Calculated properties

## In3P2As (space group C222)
hybrid DFT (HSE06) results
density: 5.010 g/cm³
mean distance to the nearest neighbour: 2.573 Å
lattice constant a: 5.969 Å
lattice constant b: 17.91 Å
lattice constant c: 5.971 Å
mean distance from In to its 4 nearest neighbours: 2.585 Å

## Zr3S2Se4 (space group P3m1)
r2SCAN+rVV10 results
density: 4.886 g/cm³
mean distance to the nearest neighbour: 2.635 Å
lattice constant a: 3.750 Å
lattice constant c: 18.24 Å
mean distance from the Zr site to its 6 nearest neighbours: 2.650 Å

## ordered GeS₀.₅Se₀.₅Te (space group No. 156)
rVV10 results
density: 5.381 g/cm³
mean distance to the nearest neighbour: 2.746 Å
lattice constant a: 3.606 Å
lattice constant c: 14.02 Å
mean distance from the Ge site to its 6 nearest neighbours: 2.859 Å

## ordered Rb₀.₅K₀.₅ZnSb (space group No. 164)
hybrid DFT (HSE06) results
density: 4.181 g/cm³
mean distance to the nearest neighbour: 3.022 Å
lattice constant a: 4.559 Å
mean distance from the Sb site to its 3 nearest neighbours: 2.633 Å

## Ru2CdAl3 (space group Cmmm)
DFT (r2SCAN) results
density: 7.553 g/cm³
mean distance to the nearest neighbour: 2.581 Å
lattice constant a: 4.310 Å
lattice constant b: 13.05 Å
lattice constant c: 3.091 Å
mean distance from the Cd site to its 14 nearest neighbours: 2.871 Å

## Pd₃NiSi₂ (space group No. 115)
DFT (r2SCAN) results
density: 8.240 g/cm³
mean distance to the nearest neighbour: 2.410 Å
lattice constant a: 3.993 Å
lattice constant c: 5.488 Å
mean distance from the Pd site to its 4 nearest neighbours: 2.437 Å

## VWMo2Si8 (space group P4/mmm)
DFT (r2SCAN) results
density: 6.838 g/cm³
mean distance to the nearest neighbour: 2.564 Å
lattice constant a: 3.183 Å
lattice constant c: 15.61 Å
mean distance from the V site to its 10 nearest neighbours: 2.566 Å

## ZrRuIrIn (space group No. 119)
DFT (r2SCAN) results
density: 12.28 g/cm³
mean distance to the nearest neighbour: 2.799 Å
mean distance from In to its 8 nearest neighbours: 2.799 Å

## ZrAl₂ (space group No. 191)
DFT (r2SCAN) results
density: 4.476 g/cm³
mean distance to the nearest neighbour: 2.699 Å
mean distance from Al to its 3 nearest neighbours: 2.545 Å
expt.: ZrAl2 (P63/mmc): density 4.561 g/cm³ (X-ray density)

## CoAg₂Cu (space group No. 123)
DFT (r2SCAN) results
density: 9.729 g/cm³
mean distance to the nearest neighbour: 2.716 Å
lattice constant a: 2.736 Å
lattice constant c: 7.712 Å
mean distance from the Ag site to its 12 nearest neighbours: 2.733 Å

## MgLiVO4 (space group Cmcm)
DFT (r2SCAN) results
density: 3.241 g/cm³
mean distance to the nearest neighbour: 1.790 Å
lattice constant a: 5.625 Å
lattice constant b: 8.569 Å
lattice constant c: 6.215 Å
mean distance from Li to its 4 nearest neighbours: 2.003 Å
expt.: a = 5.628, b = 8.612, c = 6.238 Å (293 K, diffraction, on the paper's own axes)

## Li₂BiSbSe₄ (space group No. 10)
DFT (r2SCAN) results
density: 5.768 g/cm³
mean distance to the nearest neighbour: 2.844 Å
lattice constant a: 6.998 Å
lattice constant b: 4.082 Å
lattice constant c: 7.068 Å
β of the conventional cell: 109.6 °

## HfCuGa₅ (space group No. 123)
DFT (r2SCAN) results
density: 8.450 g/cm³
mean distance to the nearest neighbour: 2.598 Å
lattice constant a: 4.234 Å
mean distance from the Cu site to its 8 nearest neighbours: 2.496 Å

## Rb₂PdF₂I₂ (space group No. 25)
DFT (r2SCAN) results
density: 4.299 g/cm³
mean distance to the nearest neighbour: 2.475 Å
lattice constant a: 4.158 Å
lattice constant b: 7.323 Å
lattice constant c: 7.220 Å
mean distance from I to its nearest neighbour: 2.540 Å

## Mn₂FeB₂ (space group No. 65)
DFT (r2SCAN) results
density: 6.865 g/cm³
mean distance to the nearest neighbour: 2.008 Å
lattice constant a: 2.926 Å
lattice constant b: 10.66 Å
lattice constant c: 2.905 Å
mean distance from the Fe site to its 2 nearest neighbours: 2.169 Å

## CuInSiS4 (space group I-4)
DFT (r2SCAN) results
density: 3.642 g/cm³
mean distance to the nearest neighbour: 2.209 Å
lattice constant a: 5.596 Å
lattice constant c: 9.745 Å
mean distance from the S site to its 3 nearest neighbours: 2.308 Å

## Cd₃STe₂ (space group No. 164)
DFT (r2SCAN) results
density: 6.802 g/cm³
mean distance to the nearest neighbour: 2.910 Å
lattice constant a: 4.148 Å
lattice constant c: 10.23 Å
mean distance from the Cd site to its 6 nearest neighbours: 2.943 Å

## Mn₂FeCoHfZrSi₄ (space group No. 3)
DFT (r2SCAN) results
density: 7.127 g/cm³
mean distance to the nearest neighbour: 2.429 Å
lattice constant a: 5.244 Å
lattice constant b: 5.242 Å
lattice constant c: 5.772 Å
β of the conventional cell: 117.0 °

## Rb2Au2Se3S (space group Amm2)
DFT (r2SCAN) results
density: 5.925 g/cm³
mean distance to the nearest neighbour: 2.712 Å
lattice constant a: 3.675 Å
lattice constant b: 11.17 Å
lattice constant c: 11.38 Å
mean distance from S to its 2 nearest neighbours: 2.398 Å

## NiPdIn₂ (space group No. 123)
DFT (r2SCAN) results
density: 9.964 g/cm³
mean distance to the nearest neighbour: 2.775 Å
mean distance from Pd to its 8 nearest neighbours: 2.775 Å
mean distance from Ni to its 8 nearest neighbours: 2.775 Å

## ordered PbSi₀.₂₅Ge₀.₇₅ (space group No. 160)
DFT (r2SCAN) results
density: 7.404 g/cm³
mean distance to the nearest neighbour: 2.645 Å
lattice constant a: 3.992 Å
lattice constant c: 52.41 Å
mean distance from the Pb site to its 4 nearest neighbours: 3.092 Å

## TiOsGa₂ (space group No. 216)
DFT (r2SCAN) results
density: 10.78 g/cm³
mean distance to the nearest neighbour: 2.663 Å
lattice constant a: 6.150 Å
mean distance from the Ga site to its 8 nearest neighbours: 2.663 Å

## TaNb₅AsBi₅ (space group No. 44)
DFT (r2SCAN) results
density: 11.04 g/cm³
mean distance to the nearest neighbour: 2.814 Å
lattice constant a: 3.722 Å
lattice constant b: 3.765 Å
lattice constant c: 37.91 Å
mean distance from the Bi site to its 6 nearest neighbours: 2.863 Å

## Zr₆CdAg (space group No. 200)
DFT (r2SCAN) results
density: 7.339 g/cm³
mean distance to the nearest neighbour: 2.855 Å
lattice constant a: 5.579 Å
mean distance from the Cd site to its 12 nearest neighbours: 3.124 Å

## La2Ti4PdRh3 (space group Amm2)
DFT (r2SCAN) results
density: 7.293 g/cm³
mean distance to the nearest neighbour: 2.684 Å
lattice constant a: 6.143 Å
lattice constant b: 6.145 Å
lattice constant c: 10.67 Å
mean distance from Rh to its 5 nearest neighbours: 2.557 Å

## Co₃IrSb₄TeSe₃ (space group No. 146)
hybrid DFT (HSE06) results
density: 8.949 g/cm³
mean distance to the nearest neighbour: 2.492 Å
lattice constant a: 8.643 Å
lattice constant c: 10.50 Å
mean distance from Ir to its 6 nearest neighbours: 2.582 Å
mean distance from Co to its 6 nearest neighbours: 2.508 Å

## Li₂AcBSe₃S (space group No. 8)
DFT (r2SCAN) results
density: 5.110 g/cm³
mean distance to the nearest neighbour: 2.274 Å
lattice constant a: 7.739 Å
lattice constant b: 9.452 Å
lattice constant c: 5.987 Å
β of the conventional cell: 129.4 °

## MnSnF₆ (space group No. 148)
DFT (r2SCAN) results
remark: not the ground state
density: 4.131 g/cm³
mean distance to the nearest neighbour: 1.992 Å
lattice constant c: 14.29 Å
mean distance from the Sn site to its 6 nearest neighbours: 1.976 Å
expt.: density 3.99 g/cm³ (LiSbF6 type, from X-ray cell), a = 5.41, c = 14.13 Å (powder, uncertain last digit)

## Zn₄VPN₆ (space group No. 8)
hybrid DFT (HSE06) results
density: 5.373 g/cm³
mean distance to the nearest neighbour: 1.791 Å
lattice constant a: 5.496 Å
lattice constant b: 9.381 Å
lattice constant c: 5.125 Å
β of the conventional cell: 90.21 °

## Ga₅N₄As (space group No. 160)
DFT (r2SCAN) results
density: 6.001 g/cm³
mean distance to the nearest neighbour: 1.990 Å
lattice constant a: 3.320 Å
lattice constant c: 41.70 Å
mean distance from the As site to its 4 nearest neighbours: 2.332 Å

## As3PO4F4 (space group P1)
rVV10 results
density: 3.366 g/cm³
mean distance to the nearest neighbour: 1.760 Å
lattice constant a: 5.347 Å
lattice constant b: 6.230 Å
lattice constant c: 6.655 Å
mean distance from As to its 3 nearest neighbours: 1.830 Å

## ordered Ga₀.₄Al₀.₆Sb (space group No. 5)
DFT (r2SCAN) results
density: 4.702 g/cm³
mean distance to the nearest neighbour: 2.665 Å
lattice constant a: 13.78 Å
lattice constant b: 6.165 Å
lattice constant c: 9.747 Å
β of the conventional cell: 135.0 °